First-principles data

[OFR2] Ru2Ge (P-62m): electronic DOS in a window of about ±0.2 eV centered on the Fermi energy = 0.838 states/eV per atom
[MACE-MPA-0 (machine-learned potential)] Sr5CaO6 (C2/m) (remark: without LO-TO splitting): top zone-centre optical mode = 417 cm⁻¹
[HSE06+D3(BJ)] monoclinic AlPSe3 (C2/m, No. 12): formation energy from the elements = -0.42 eV per atom
[PET-MAD-S 1.6 (machine-learned potential)] rhombohedral GaAl6N3P4 (R3m, No. 160): arithmetic mean of the Voigt and Reuss shear moduli = 60.44 GPa, Young's modulus (Voigt–Reuss–Hill average) = 152.5 GPa, elastic constant C11 = 178.2 GPa, elastic constant C12 = 53.34 GPa, elastic constant C13 = 64.00 GPa, elastic constant C33 = 258.0 GPa
[AM05] orthorhombic K2TlCl3 (Immm, No. 71): calculated band gap = 4.00 eV
[HSE06 hybrid DFT] zinc oxide (ZnO), biaxial ε_∥ = +1.2%, (10-10) plane: calculated E_g^dir = 2.436 eV, energy relative to the unstrained structure = 2.191 meV/atom, mean in-plane stress σ_∥ (positive = tensile) = 2.440 GPa [experiment: unstrained ZnO (wurtzite, P63mc): band gap = 3.2 eV]
[r2SCAN+D4] hexagonal BaLaCu4 (P6/mmm, No. 191) (remark: doubtful: it includes the strain energy of another functional's geometry): formation energy from the elements = -0.07 eV per atom
[r2SCAN meta-GGA] orthorhombic LaAuSe2 (Pnnm, No. 58), biaxial ε_∥ = -1.5%, (010) plane (remark: without LO-TO splitting): top zone-centre optical mode = 228 cm⁻¹
[HSE06 hybrid DFT] orthorhombic BaAu2GeTe4 (I222, No. 23): calculated band gap = 0.58 eV
[WC] TiMnCoGe (F-43m) (remark: doubtful: the gap is so narrow that the bands may be crossed or inverted): calculated E_g^dir = 0.093 eV
[PBEsol+SOC] tetragonal ordered Sr0.5Ca1.5Li (P4mm, No. 99): electronic DOS in a window of about ±0.2 eV centered on the Fermi energy = 1.041 states/eV per atom
[DFT (PBEsol)] cubic BaCa3Pd (Pm-3m, No. 221): arithmetic mean of the Voigt and Reuss shear moduli = 11.74 GPa, Young's modulus (Voigt–Reuss–Hill average) = 30.45 GPa, elastic constant C11 = 46.08 GPa, elastic constant C12 = 14.38 GPa, elastic constant C44 = 9.59 GPa, ν (Hill average) = 0.297
[r2SCAN+D3(BJ)-ATM] rock-salt strontium oxide, biaxial ε_∥ = +0.8%, (001) plane: atomic volume = 17.2 A^3/atom [experiment: unstrained SrO (Fm-3m): volume = 17.01 Å³/atom (diffraction)]
[PET-OMAD-S (machine-learned potential)] tetragonal CsF2 (I4/mmm, No. 139), sheared by +3.6% between the [110] and [001] axes: softest optical mode frequency at q = 0 (negative if unstable) = 115.4 cm⁻¹
[DFT (PBEsol)] orthorhombic germania (GeO2) (Pna21, No. 33), uniaxially strained by -1% along [100] (remark: without LO-TO splitting): top zone-centre optical mode = 912 cm⁻¹ [experiment: unstrained GeO2 (rutile-type, P42/mnm): highest zone-centre phonon = 873 cm⁻¹ (300 K, micro-Raman spectroscopy)]
[r2SCAN meta-GGA] trigonal HfV3Al2C2 (P3m1, No. 156): formation energy from the elements = -0.60 eV per atom